{"compound": "Mg3SSeTe", "space_group": "P3m1", "system": "at 2 GPa", "method": "WC", "calculated E_g^dir [eV]": 1.473}
{"compound": "open-framework silicon (Si24)", "system": "-3.6% uniaxial strain along [010], other dimensions held", "method": "PBEsol", "remark": "doubtful: the gap is so narrow that the bands may be inverted", "orientationally averaged effective hole mass (harmonic average) [m_0]": 0.286, "measured": "unstrained Si (Fd-3m): hole mass 0.56 m_e (single value)"}
{"compound": "CsScCl4", "space_group": "P4_2/nmc", "system": "-2% biaxial strain in the (001) plane", "method": "rev-vdW-DF2", "orientationally averaged effective hole mass (harmonic average) [m_0]": 1.907}
{"compound": "tungsten trioxide", "space_group": "Pm-3m", "system": "+0.8% uniaxial strain along [001]", "method": "LDA", "remark": "doubtful", "frequency of the lowest Γ-point optical mode (negative values denote imaginary frequencies) [1/cm]": -282.4}
{"compound": "La2ScAlO6", "space_group": "P-6m2", "method": "mBJ", "electron band mass [m_0]": 1.22}
{"compound": "tin dioxide", "space_group": "P3_221", "method": "PBE0@PBE", "calculated E_g^dir [eV]": 4.009, "measured": "SnO2 (rutile, P42/mnm): band gap 3.7 eV (0 K)"}
{"compound": "MgCdZn2O4", "space_group": "Amm2", "system": "+1% uniaxial strain along [100]", "method": "PBEsol", "cell volume per atom [Å³/atom]": 13}
{"compound": "rutile-type tungsten dioxide", "method": "HSEsol", "calculated energy band gap [eV]": 0.0}
{"compound": "Mn3AgN", "space_group": "P-4m2", "method": "PBE", "net magnetic moment μ [μB per atom]": 0.0}
{"compound": "ordered Ge0.25Si0.75", "space_group": "R3m", "system": "+2% biaxial strain in the (0001) plane", "method": "Tersoff (force field)", "E_strained − E_unstrained [meV per atom]": 10.37, "half-trace of the in-plane stress tensor (compression negative) [GPa]": 3.915}
{"compound": "SnZnTe2", "space_group": "R-3m", "system": "at 2 GPa", "method": "PW91", "DOS near E_F (about ±0.2 eV) [states/eV per atom]": 0.321, "Fermi velocity averaged over the Fermi surface [10⁵ m/s]": 8.216}
{"compound": "ZrTaNb4N6", "space_group": "P3m1", "method": "PBE", "DOS near E_F (about ±0.4 eV) [states/eV per atom]": 0.249}
{"compound": "MgZn5O6", "space_group": "Cm", "system": "-1.5% biaxial strain in the (001) plane", "method": "rigid-ion Morse (force field)", "cell volume per atom [Å³/atom]": 12}
{"compound": "Si7C3", "space_group": "Imm2", "method": "PBEsol", "DOS near E_F (about ±0.2 eV) [states/eV per atom]": 0.190}
{"compound": "AgCuI2", "space_group": "P3m1", "method": "PBEsol", "remark": "without LO-TO splitting", "highest phonon wavenumber at q = 0 (without LO–TO splitting) [1/cm]": 145}
{"compound": "InGaAl2Sb4", "space_group": "Pm", "method": "PBEsol", "lattice parameter a [angstrom]": 7.636, "cell length b [angstrom]": 4.417, "length of lattice vector c [angstrom]": 7.647, "mass density [g/cm3]": 4.955, "mean nearest-neighbor separation [angstrom]": 2.677, "conventional unit-cell parameter β [degrees]": 109.5}
{"compound": "CaSnPb2", "space_group": "P4/mmm", "method": "AM05", "DOS near E_F (about ±0.2 eV) [states/eV per atom]": 0.353}
{"compound": "AgAsO2", "space_group": "C2", "system": "+1.5% uniaxial strain along [001]", "method": "PBEsol", "frequency of the lowest Γ-point optical mode (negative values denote imaginary frequencies) [1/cm]": 49.49, "mean electronic dielectric constant ε_∞": 4.621, "static refractive index n(0) averaged over directions": 2.150}
{"compound": "manganese(II) iodide", "space_group": "C2/m", "method": "HSEsol", "largest atomic spin magnetic moment [μ_B]": 4.522, "measured": "MnI2 (hexagonal, P-3m1): ordered moment 4.6 μB (for Mn, neutron diffraction)"}
{"compound": "Fe3NiSb3As5", "space_group": "Pm", "method": "PBE", "spin polarisation near the Fermi level [%]": 5.27, "largest atomic spin magnetic moment [μ_B]": 0.562}
{"compound": "ordered Ge0.75Sn0.25", "space_group": "P3m1", "method": "r2SCAN+SOC", "remark": "doubtful: it includes the strain energy of another functional's geometry", "formation enthalpy [eV/atom]": 0.1}
{"compound": "Ga2AlN3", "space_group": "Immm", "system": "-1% uniaxial strain along [001]", "method": "r2SCAN", "orientationally averaged effective hole mass (harmonic average) [m_0]": 0.574, "E_strained − E_unstrained [meV per atom]": 1.367, "tension-positive uniaxial stress [GPa]": -4.742}
{"compound": "zinc-blende InP", "space_group": "F-43m", "system": "-0.75% uniaxial strain along [110]", "method": "optB88-vdW", "E_strained − E_unstrained [meV per atom]": 0.376, "tension-positive uniaxial stress [GPa]": -0.606}
{"compound": "rock salt lanthanum monosulfide", "space_group": "Fm-3m", "method": "SevenNet-l3i5 (machine-learned potential)", "cell volume per atom [Å³/atom]": 25, "measured": "volume 24.24 Å³/atom (diffraction)"}